Simulation summary

Compound; Space group; System; experimental value; Method; Remark; Result
Ir1 Ni2 Pd1 Si2; No. 99; Bi_Si (next to 1 Ir, 4 Ni and 4 Pd), 1 out of 8; -; r2SCAN; -; "cell parameter a 3.544 Å; c 6.172 Å; average nearest-neighbor distance at the 9-coordinate dopant site 2.642 Å; relative change in volume per atom 4.757 %"
Ir1 Sb2 Sc6; No. 189; -; -; HSE06; doubtful: it includes the strain energy of another functional's geometry; formation energy -0.91 eV/atom
Cd3 S7 Zn4; No. 8; V_Zn^{0} (site 2 of 4), 28-atom simulation cell; -; MS1; doubtful: the moment doesn't fit the electron count, so bands are partly filled on this k-mesh; "net spin magnetic moment per cell 1.663 μ_B; maximum atom-resolved spin moment 0.259 μ_B"
SbSBr (antimony sulfobromide); No. 62; Sb_S^{0}, 24-atom simulation cell; undoped SbSBr (Pnma): band gap 2.2 eV; rVV10; -; "theoretical largest Eg near the Fermi energy 0.825 eV; theoretical gap between the highest occupied and lowest unoccupied levels 0.000 eV"
Ge2Bi2Se5; -; sheet; -; HSE06; -; "theoretical largest Eg near the Fermi energy 1.095 eV; theoretical gap between the highest occupied and lowest unoccupied levels 1.095 eV"
Ir1 O7 Y3; No. 63; -; -; r²SCAN+rVV10; -; "near-Fermi-level density of states (DOS, window half-width ≈ 0.4 eV) 0.228 states/eV per atom; electron spin polarization in an energy window around EF -81.94 %; maximum atom-resolved spin moment 0.996 μ_B"
Si2C (disilicon carbide); No. 119; (100) surface, d_slab = 4.9 Å; -; HSE06; -; near-Fermi-level density of states (DOS, window half-width ≈ 0.2 eV) 0.147 states/eV per atom
Pb4 Se2 Sn1 Te3(010) surface; No. 8; d_slab = 4.4 Å; -; HSE06; -; "mean nearest-neighbour (NN) spacing 2.900 Å; film thickness (nucleus to nucleus) 2.568 Å; minimum nearest-neighbour distance 2.737 Å"
Zr3S2Te4; P3m1; Se substituting for S (site 1 of 2), 25% Se; -; r²SCAN+D3(BJ); -; near-Fermi-level density of states (DOS, window half-width ≈ 0.4 eV) 0.227 states/eV per atom
K1 P1 Pb1(11-20) surface; No. 186; d_slab = 4.1 Å; -; HSE06; -; theoretical energy gap 1.51 eV
I1 Na1 Ni1 O6(11-20) surface; No. 149; d_slab = 7.4 Å; -; r2SCAN; -; γ_surf 1.20 J/m²
Bi2 Co1 Ti4(101) surface; No. 140; d_slab = 6.5 Å; -; PBEsol; -; work function φ 3.72 eV